Calculated properties

| Formula | Space group | Case | Method | Remark | Calculated direct band gap [eV] | experiment |
|---|---|---|---|---|---|---|
| zincblende Si<sub>0.5</sub>Ge<sub>0.5</sub> (110) | - | 3.9 Å slab, dangling bonds saturated with H | HSEsol | - | 2.852 | - |
| KH | Fm-3m | (001) surface, 5.6 Å film | revPBE | doubtful: the cell, or its vacuum, may be too small for this result | 3.606 | - |
| ordered PbS<sub>0.5</sub>Se<sub>0.5</sub> (11-20) | #166 | 4.2 Å thick layer | DFT-PBE | - | 1.860 | bulk PbS0.5Se0.5 (alloy, Fm-3m): band gap 0.33 eV (300 K) |
| ordered Sn<sub>0.5</sub>Ge<sub>0.5</sub>O<sub>2</sub> | #65 | - | HSE06@PBE | - | 2.762 | - |
| InSe | #58 | - | HSEsol | - | 1.848 | InSe (rhombohedral, R3m): smallest direct gap 1.35 eV |
| WMoSe3Te | C2/m | sheet, 2 layers | DFT (r2SCAN) | - | 1.316 | - |
| ordered YSc<sub>0.5</sub>Ga<sub>0.5</sub>N<sub>2</sub> (11-20) | #160 | 8.2 Å thick layer | r2SCAN+rVV10 | - | 1.048 | - |
| Li<sub>2</sub>HfF<sub>6</sub> | #162 | - | HSE06@PBE | - | 10.13 | - |
| zincblende AlAs (110) | - | 12.2 Å thick layer | HSE06+D3(BJ) | - | 2.310 | bulk AlAs (zincblende, F-43m): smallest direct gap 2.95 eV (300 K) |
| InAlS<sub>3</sub> (10-10) | #148 | 3.7 Å thick layer | PBE+D3 | - | 1.932 | - |
| stishovite (SiO2) | P42/mnm | (110) surface, 12.0 Å film | HSE06@PBE | - | 5.886 | bulk SiO2 (P42/mnm): optical gap 8.75 eV (single crystal, 290 K, optical absorption threshold) |
| ZrSiO4 | I41/amd | (110) surface, 9.4 Å film | PBE0@PBE | - | 7.146 | - |
| GaAlPSb | - | (11-20) film, about 8 Å thick (on the ordered crystal's own axes), with N for the outermost Sb | HSE06@PBE | - | 2.046 | - |
| CdCl2-type CdBr<sub>2</sub> | - | two-dimensional crystal, number of layers: 2 | r2SCAN+D3(BJ) | - | 3.751 | bulk CdBr2 (R-3m): band gap 4.5 eV |
| LaYO<sub>3</sub> (010) | #11 | 3.8 Å thick layer | WC | - | 4.061 | - |
| Sc2InN3 | P-3m1 | (10-10) surface, 11.2 Å film | hybrid DFT (HSE06) | - | 0.900 | - |
| Al2PAs | P3m1 | (11-20) surface, 7.9 Å film | HSEsol | - | 2.468 | - |
| HgP4 | P21/c | (010) surface, 13.0 Å film | HSE06@PBE | - | 1.028 | - |
| ordered Hg<sub>0.5</sub>Zn<sub>0.5</sub>S<sub>0.5</sub>Se<sub>0.5</sub> | #156 | - | hybrid DFT (HSE06) | - | 0.832 | - |
| ordered Mg<sub>0.5</sub>Zn<sub>0.5</sub>O | #12 | - | DFT (r2SCAN) | - | 3.157 | Mg0.5Zn0.5O (alloy, P63mc): band gap 4.5 eV (film) |
| hexagonal CdTe (10-10) | - | 12.1 Å thick layer | HSE06@PBE | - | 1.815 | CdTe (P63mc): band gap 1.47 eV (film, UV-Vis absorption) |
| CsLiCrO<sub>4</sub> (110) | #216 | 5.8 Å thick layer | PBE0 | doubtful | 5.197 | - |
| ordered In<sub>0.5</sub>Ga<sub>0.25</sub>Al<sub>0.25</sub>P (010) | #8 | 10.0 Å thick layer | hybrid DFT (HSE06) | - | 2.150 | - |
| α-GeTe | R3m | (11-20) surface, 10.4 Å film | HSE06@PBE | - | 0.958 | - |